crystal & space group & lab value & theory & result \\
\hline
SrGaO(BO$_3$) & Pnma, no. 62 & - & derived from HSE06, and from the study of self-trapping (r²SCAN, with the carrier's self-interaction removed), with any spin-orbit correction & calculated band gap, with any spin-orbit shift, less the depth of the self-trapped hole's level 2.71 eV \\
BaSnSb2 & I4/mcm & - & r²SCAN & density 6.05 g/cm³; energy above competing phases 17 meV/atom; cohesive energy 3.25 eV/atom; states at Fermi level 0.14 per eV per atom \\
BaMg$_2$Cu & Cmcm, no. 63 & - & r²SCAN & volume 28 Å³/atom \\
CuCd$_2$GaTe$_4$ & I$\bar{4}$, no. 82 & - & r²SCANh & formation energy -0.5 eV/atom \\
SnSiO$_3$ & P2/c, no. 13 & - & HSE & calculated least direct gap 3.51 eV; calculated band gap with spin-orbit coupling 3.50 eV; density 4.27 g/cm³; energy above competing phases 49 meV/atom \\
spinel MgRh$_2$O$_4$ & - & - & r²SCAN+rVV10 & net magnetic moment 0.0 μB/atom \\
Sr2Ta2O7 & Cmc21 & Sr2Ta2O7 (Cmcm): band gap = 4.6 eV & HSE & calculated least direct gap 4.49 eV \\
K2PdC2 & P-3m1 & - & HSE & formation energy 0.0 eV/atom \\